{"compound": "MoAg", "space_group": "Pm-3m", "method": "PBE", "mean atomic volume [Å³ per atom]": 17}
{"compound": "In1 N5 Sc4", "space_group": "R-3m, rhombohedral", "method": "PBE", "ρ [g cm⁻³]": 5.117, "⟨dNN⟩ [Å]": 2.268, "unit cell dimension a [Å]": 3.231, "lattice constant c [Å]": 39.28, "average distance from the In site to its 6 nearest neighbors [Å]": 2.328}
{"compound": "2H-CuAlO2", "system": "-2.4% isotropic strain within the (0001) plane", "method": "HSE06+D3(BJ)", "theoretical Eg (direct) [eV]": 3.873}
{"compound": "As2 B1 In3 P2", "space_group": "Pmm2, orthorhombic", "method": "PET-OMAD-S (machine-learned potential)", "Debye temperature ΘD from the average sound velocity [K]": 297.3}
{"compound": "3C-SiC", "space_group": "F-43m, cubic", "system": "under biaxial strain of +2.25% in the (110) plane, other dimensions fixed", "method": "PBE", "softest optical mode frequency at q = 0 (negative if unstable) [cm-1]": 723.9, "ε∞ (isotropic average)": 7.102, "isotropically averaged refractive index n(λ → ∞)": 2.665, "observed": "unstrained SiC (zincblende, F-43m): electronic permittivity 6.48; unstrained SiC (β, F-43m): refractive index 2.6446 (at 616 nm)"}
{"compound": "fcc Ir", "space_group": "Fm-3m", "method": "PBE", "mean atomic volume [Å³ per atom]": 15, "observed": "volume 14.15 Å³/atom (diffraction)"}
{"compound": "Br3 Cl3 Cs2 Pb2", "space_group": "Pmmm, orthorhombic", "method": "HSE06@PBE", "theoretical Eg (direct) [eV]": 2.081, "observed": "CsPbBr1.5Cl1.5 (alloy, Pnma): band gap 2.6 eV (diffuse reflectance)"}
{"compound": "W3SnSSe7", "space_group": "P3m1", "system": "-2.4% biaxial strain in the (0001) plane", "method": "PBE+D3(BJ)", "DOS within ~0.4 eV of EF [states/eV per atom]": 0.240, "total energy per atom referenced to zero strain [meV per atom]": 17.98, "mean in-plane stress σ∥ (positive = tensile) [GPa]": -1.849}
{"compound": "Al1 In1 O3", "space_group": "R3m, rhombohedral", "method": "LDA", "theoretical Eg (direct) [eV]": 2.165}
{"compound": "Cl1 Cs1 I2 Pb1", "space_group": "Pmmm, orthorhombic", "method": "PW91", "theoretical Eg [eV]": 2.4}
{"compound": "PdInSn2", "space_group": "P-3m1", "method": "TPSS", "DOS within ~0.2 eV of EF [states/eV per atom]": 0.404, "mean Fermi velocity ⟨vF⟩ [10⁵ m/s]": 7.399}
{"compound": "Al1 In1 P1 Sb1", "space_group": "P3m1, trigonal", "method": "HSE06", "theoretical Eg [eV]": 0.8}
{"compound": "Al3 In1 P4", "space_group": "P-43m, cubic", "method": "PBE", "theoretical Eg [eV]": 1.8}
{"compound": "Mn1 O4 Se1", "space_group": "Pnma, orthorhombic", "method": "PBE+U", "largest atomic spin magnetic moment [Bohr magnetons]": 4.630, "observed": "ordered moment 4.95 μB (β, ZnSO4 type, for Mn, 5 K, neutron diffraction)"}
{"compound": "Ag1 Al1 Cu1 Pt1", "space_group": "Pmmm, orthorhombic", "system": "+2% isotropic strain within the (001) plane", "method": "PBEsol", "mean atomic volume [Å³ per atom]": 14}
{"compound": "cubic perovskite CsCdF3", "space_group": "Pm-3m, cubic", "system": "-0.8% isotropic strain within the (001) plane", "method": "PET-OMAD-S+D3(BJ) (machine-learned potential)", "total energy per atom referenced to zero strain [meV per atom]": 0.959, "mean in-plane stress σ∥ (positive = tensile) [GPa]": -1.124}
{"compound": "quartz (SiO2)", "space_group": "P3221, trigonal", "system": "[0001] axis strained uniaxially by +2.25%", "method": "non-SCC DFTB (tight binding)", "mean atomic volume [Å³ per atom]": 13, "observed": "unstrained SiO2 (P3221): volume 12.55 Å³/atom (diffraction)"}
{"compound": "Er2V12GaGe11", "space_group": "P-6m2", "method": "PBE", "unit cell dimension a [Å]": 5.236, "lattice constant c [Å]": 17.05}
{"compound": "Bi1 Ge2 Sb1 Te5", "space_group": "Cm, monoclinic", "method": "PBEsol", "formation energy per atom [eV per atom]": -0.1}
{"compound": "Al3 As5 Ga5 P3", "space_group": "P3m1, trigonal", "method": "PET-OMAD-S (machine-learned potential)", "mean atomic volume [Å³ per atom]": 22}
{"compound": "N2 Ta1 Zr1", "space_group": "P-6m2, hexagonal", "system": "in the unit cell of HfZrN2", "method": "PBEsol", "⟨dNN⟩ [Å]": 2.245, "average distance from the Ta site to its 6 nearest neighbors [Å]": 2.226}
{"compound": "B1 InN", "method": "PBEsol", "formation energy per atom [eV per atom]": 0.1, "observed": "InN (wurtzite, P63mc): formation enthalpy -4.6 kcal/mol (298 K)"}
{"compound": "Ge1 Si3 Ta1 Ti3", "space_group": "Pm, monoclinic", "system": "+1.2% shear, axes [100] and [010]", "method": "MS2", "DOS within ~0.2 eV of EF [states/eV per atom]": 0.551}
{"compound": "Mg1 O8 Sc4 Zn1", "space_group": "F-43m, cubic", "method": "PBE", "ρ [g cm⁻³]": 3.850, "⟨dNN⟩ [Å]": 2.069, "unit cell dimension a [Å]": 8.818, "average distance from the Sc site to its 6 nearest neighbors [Å]": 2.128}
{"compound": "Cd2 Ti1", "space_group": "P63/mmc, hexagonal", "method": "PBE", "spin polarisation in the vicinity of the Fermi level [%]": -3.88}
{"compound": "Ca1 O6 Pb1 Ti2", "space_group": "P4/mmm, tetragonal", "method": "PBEsol", "mean atomic volume [Å³ per atom]": 12}
{"compound": "Mo1 W1", "space_group": "Cmme, orthorhombic", "method": "PBEsol", "d_max from W to its first coordination shell [Å]": 2.736}
{"compound": "Mo1 S2 Se2 W1", "space_group": "Cm, monoclinic", "system": "[010] axis strained uniaxially by +1.6%", "method": "GFN1-xTB (tight binding)", "mean atomic volume [Å³ per atom]": 18}
{"compound": "Hf2 Si4 W1 Zr1", "space_group": "Pmmm, orthorhombic", "system": "at p = 12 GPa", "method": "PBE", "DOS within ~0.2 eV of EF [states/eV per atom]": 0.531}
{"compound": "H1 Nd1 S1", "space_group": "P4/nmm, tetragonal", "method": "HSE06", "largest atomic spin magnetic moment [Bohr magnetons]": 2.846}
{"compound": "C4 Hf2 Nb1 V1", "space_group": "Pmmm, orthorhombic", "system": "-3% isotropic strain within the (001) plane", "method": "PBEsol", "DOS within ~0.2 eV of EF [states/eV per atom]": 0.353, "total energy per atom referenced to zero strain [meV per atom]": 41.28, "mean in-plane stress σ∥ (positive = tensile) [GPa]": -20.19}
{"compound": "Ag1 Cr1 Se2", "space_group": "R3m, rhombohedral", "system": "FM ordering", "method": "mBJ", "net magnetic moment μ [Bohr magnetons per atom]": 0.8, "observed": "Ag1 Cr1 Se2 (hexagonal delafossite-type, polar R3m): saturation moment per atom 0.7 μB (single crystal, in a saturating field, pulsed-field magnetization)"}